DFT results

Calculations on a freestanding sheet of GeSSe with PBEsol yield an average nearest-neighbor distance ⟨dNN⟩ of 2.464 Å, a thickness between the outermost atoms of 2.905 Å, a lattice constant a of 3.479 Å and a mean distance between the germanium site and the 6 closest atoms of 2.480 Å.
Calculations on Ag3Ni3Sn2 (P-6m2) with r²SCAN yield a volume of 16 Å³ per atom.
Calculations on MoPd2Co3Si3 (Amm2) with WC yield an average DOS within approximately ±0.2 eV of the Fermi level of 0.732 states/eV per atom.
Calculations on Mn2GaAl2Ge (P4mm) (+1.6% isotropic strain within the (001) plane) with PBE yield a volume of 15 Å³ per atom.
Calculations on Al2B2N3P (Cm) with r²SCAN yield an average DOS within approximately ±0.2 eV of the Fermi level of 0.116 states/eV per atom.
Calculations on ZrN (P6_3/mmc) (+1% axial strain along [0001] at fixed cross-section) with PBEsol yield an average DOS within approximately ±0.2 eV of the Fermi level of 0.275 states/eV per atom, an elastic strain energy of 2.028 meV atom⁻¹ and a stress along the uniaxial loading direction (positive for tension) of 5.312 GPa.
With PBE, we obtain for Ca2HfZrO6 (P4/mmm) a lowest Γ-point phonon frequency excluding acoustic modes (imaginary reported as negative) of -165.0 cm^-1.
With PET-OMAD-S (machine-learned potential), we obtain for ZrTiWSi6 (P2) (remark: without LO-TO splitting) a maximum zone-center phonon frequency (no LO-TO splitting) of 391 cm^-1.
With r²SCAN, we obtain for IrMoO5 (Amm2) (-1.2% isotropic strain within the (001) plane) a volume of 13 Å³ per atom.
Calculations on NaZn2BO3F2 (C2) (at 5 GPa) with HSE06@PBE yield a calculated Eg^dir of 6.037 eV.
Calculations on AlAs (-1% isotropic strain within the (001) plane) with r²SCAN yield a lowest Γ-point phonon frequency excluding acoustic modes (imaginary reported as negative) of 362.4 cm^-1.
Calculations on B2 TiNi (Pm-3m) with PBEsol yield an average DOS within approximately ±0.2 eV of the Fermi level of 1.370 states/eV per atom and a Fermi velocity averaged over the Fermi surface of 3.446 10⁵ m/s.
With r2SCAN+rVV10, we obtain for InGaN2 (P4/mmm) a calculated band gap Eg of 0.0 eV. In experiments on In0.5Ga0.5N (alloy, wurtzite, P63mc), the band gap is 1.75 eV (film, 295 K, optical absorption).
Calculations on ZrSnO4 (Pc) with PBEsol yield a mass per unit volume of 6.489 g/cm^3, an average nearest-neighbor distance ⟨dNN⟩ of 2.030 Å, a lattice constant a of 5.137 Å, a lattice parameter b of 5.027 Å, a c-axis lattice parameter of 5.451 Å and a conventional unit-cell parameter β of 95.16 °.
With PBEsol, we obtain for CeNi2Ga2 (I4/mmm) a mass per unit volume of 8.077 g/cm^3, an average nearest-neighbor distance ⟨dNN⟩ of 2.513 Å, a lattice constant a of 4.133 Å, a c-axis lattice parameter of 9.556 Å and a mean distance between the gallium site and the 5 closest atoms of 2.388 Å.
With SevenNet-0 (machine-learned potential), we obtain for Ca2ZrTiO6 (P4mm) (remark: doubtful: it relaxed to a cell whose proportions differ from the given one's by over 8%) a lowest Γ-point phonon frequency excluding acoustic modes (imaginary reported as negative) of 89.81 cm^-1.